- InPt$_{3}$ in I4/mmm, tetragonal, uniaxial [110] strain of +0.8%: HSE03 theoretical VBM–CBM gap 0.00 eV [expt.: unstrained InPt3 (Cu3Au type, Pm-3m): band gap = 0 eV (a metal, no gap)]
- ZrPt$_{3}$TeSe$_{7}$ in P3m1, trigonal, uniaxial [11$\bar{2}$0] strain of -1.5%: rev-vdW-DF2 theoretical VBM–CBM gap 0.00 eV
- GdOH in R$\bar{3}$m, rhombohedral, ε$_{biax}$ = +1.5% in the (0001) plane: HSE06 hybrid DFT theoretical VBM–CBM gap 3.71 eV
- C$_{2}$HgN$_{2}$Se$_{2}$ in P2$_{1}$/c, monoclinic: HSE06+D3(BJ) theoretical VBM–CBM gap 3.18 eV
- ZrPd6Ga in Amm2: HSE06 hybrid DFT theoretical VBM–CBM gap 0.00 eV
- Zn$_{2}$Ge$_{2}$Sb$_{3}$P in C2, monoclinic: rSCAN theoretical VBM–CBM gap 0.41 eV
- BiSr$_{2}$I in Imma, orthorhombic: HISS theoretical VBM–CBM gap 1.02 eV
- Nb$_{4}$TaHfB$_{8}$ in C2/m, monoclinic, ε$_{biax}$ = +1.5% in the (001) plane: GGA-PBEsol theoretical VBM–CBM gap 0.00 eV
- ordered CdSe$_{0.2}$Te$_{0.8}$ in I$\bar{4}$, tetragonal, [110]–[001] shear strain: +2.25%: r2SCAN meta-GGA theoretical VBM–CBM gap 1.04 eV [expt.: unstrained CdSe0.2Te0.8 (alloy, F-43m): band gap = 1.43 eV (photoluminescence)]
- SnHf$_{2}$SSe$_{5}$ in P3m1, trigonal, ε$_{biax}$ = -2% in the (0001) plane: r2SCAN0 theoretical VBM–CBM gap 1.75 eV
- InPd$_{2}$Sr in Pmma, orthorhombic, ε$_{biax}$ = +2% in the (001) plane: r2SCAN meta-GGA theoretical VBM–CBM gap 0.00 eV
- ZnCaOTe in P6$_{3}$mc, hexagonal, cell parameters taken from SrZnOTe: evGW0@PBEsol theoretical VBM–CBM gap 2.78 eV
- rhombohedral CuLaO$_{3}$, uniaxial [0001] strain of -3%: HSE06 hybrid DFT theoretical VBM–CBM gap 0.00 eV
- TiHf$_{4}$Se$_{5}$Te$_{5}$ in P3m1, trigonal, uniaxial [1$\bar{1}$00] strain of -1.5%: HSE06 hybrid DFT theoretical VBM–CBM gap 0.00 eV
- C$_{6}$H$_{8}$Cl$_{2}$N$_{2}$Ni in P2/c, monoclinic, P = 6 GPa: HSE06 hybrid DFT theoretical VBM–CBM gap 3.49 eV
- CdBa$_{2}$As$_{2}$ in Ibam, orthorhombic, [001]–[010] shear strain: +3%: HSE06 hybrid DFT theoretical VBM–CBM gap 1.30 eV
- InSc$_{2}$YN$_{4}$ in P2/m, monoclinic: B3LYP theoretical VBM–CBM gap 2.32 eV
- Pb2TiO4 in I4/mmm, at 6 GPa: HSE06 hybrid DFT theoretical VBM–CBM gap 2.36 eV
- V$_{3}$Si$_{4}$Ge$_{2}$ in C2, monoclinic: r2SCAN meta-GGA theoretical VBM–CBM gap 0.00 eV
- Al2SbP in I-42d, at 2 GPa: TASK theoretical VBM–CBM gap 1.68 eV
- PtCu3 in Pm-3m, +1% biaxial strain in the (110) plane: DFT-LDA theoretical VBM–CBM gap 0.00 eV [expt.: unstrained PtCu3 (ordered L1_2, Pm-3m): band gap = 0 eV (metallic, no gap)]
- C$_{22}$H$_{18}$B$_{2}$ in P2$_{1}$/c, monoclinic, P = 8 GPa: r2SCAN0 theoretical VBM–CBM gap 3.04 eV
- Na$_{3}$TaF$_{8}$ (sodium octafluorotantalate) in C2/c, monoclinic, +2% biaxial (100) strain at constant perpendicular cell length: evGW0@r2SCAN theoretical VBM–CBM gap 10.01 eV
- SnTi$_{3}$ in Pm$\bar{3}$m, cubic, ε$_{biax}$ = +1.6% in the (001) plane: vdW-DF2 theoretical VBM–CBM gap 0.00 eV